Computed values

Formula & Space group & System & Theory & Remark & Mean atomic volume [Å³ per atom] & measured \\
\hline
CaPd₂Sn & R-3m, no. 166 & +1.5% uniaxial strain parallel to [1-100] & r2SCAN meta-GGA & - & 21 & - \\
AlIn₃AsSb₃ & Pmm2, no. 25 & - & r2SCAN+D4 & - & 31 & - \\
Mg₄TiSiO₈ & F-43m, no. 216 & - & r2SCAN meta-GGA & - & 10 & - \\
CdZnSi₂SbP₃ & P1, no. 1 & under 8 GPa & DFT-LDA & - & 20 & - \\
Ti₄RhPd & P4/mmm, no. 123 & under biaxial strain of -1% in the (001) plane & OFR2 & - & 15 & - \\
TiAgAl₂ & P-6m2, no. 187 & - & DFT (PBEsol) & - & 16 & - \\
In₆P₂AsSb₃ & P3m1, no. 156 & - & PET-OMat-S (machine-learned potential) & - & 32 & - \\
β-magnesium silver antimonide & - & - & DFT (PBEsol) & - & 22 & MgAgSb (I-4c2): volume = 22.27 Å³/atom (diffraction) \\
NaGaPbO₄ & I-4, no. 82 & - & HSE06 hybrid DFT & - & 17 & - \\
La₆Te₄SO & C2/m, no. 12 & - & DFT (PBEsol) & - & 28 & - \\
SrLaAg₂P₂ & P-3m1, no. 164 & - & r2SCAN+SOC & - & 23 & - \\
Ca₃AgGa₂ & P4/mmm, no. 123 & - & MACE-MPA-0 (machine-learned potential) & - & 25 & - \\
HfZrBi & I4/mmm & - & r2SCAN meta-GGA & - & 24 & - \\
Mg₄InGaNb₂N₈ & Pm, no. 6 & - & DFT (PBEsol) & - & 13 & - \\
NbSi₂C₃ & I-4m2, no. 119 & - & optB88-vdW & - & 12 & - \\
La4CuIn3 & Pmm2 & +1% uniaxial strain along [010] & r2SCAN+D3(BJ) & - & 31 & - \\
InGa & P-6m2, no. 187 & - & vdW-DF3-opt1 & - & 23 & - \\
ZnIn₂S₂Se₂ & P1, no. 1 & under 6 GPa & PBEsol+D3 & - & 22 & - \\
VCuZn6 & P4/mmm & - & HISS & - & 14 & - \\
SrBi₂O₄ & C2/m, no. 12 & - & rVV10 & - & 18 & - \\
LiSr₂O₆I & R-3, no. 148 & - & DFT (PBEsol) & - & 12 & - \\
CdPbF₆ & R-3, no. 148 & - & r2SCAN meta-GGA & - & 16 & - \\
Sc3AuIn2 & P4/mmm & - & HSE06 hybrid DFT & - & 22 & - \\
IrRuPt₂O₈ & Immm, no. 71 & - & DFT (PBEsol) & doubtful & 11 & - \\